How well do first-principles methods describe Na2CrO4 (Cmcm)?

Volume: calculated: the RPA on the volume (on PBEsol's orbitals) 13.84 Å³/atom; r2SCAN+rVV10 13.25 Å³/atom; r2SCAN 13.52 Å³/atom; PET-OMAD-S (machine-learned potential) 13.76 Å³/atom; LDA+U 12.83 Å³/atom; r2SCAN+U 13.52 Å³/atom; PET-MAD-S 1.6 (machine-learned potential) 13.48 Å³/atom; PBEsol 13.69 Å³/atom | measured: 13.84 Å³/atom (diffraction)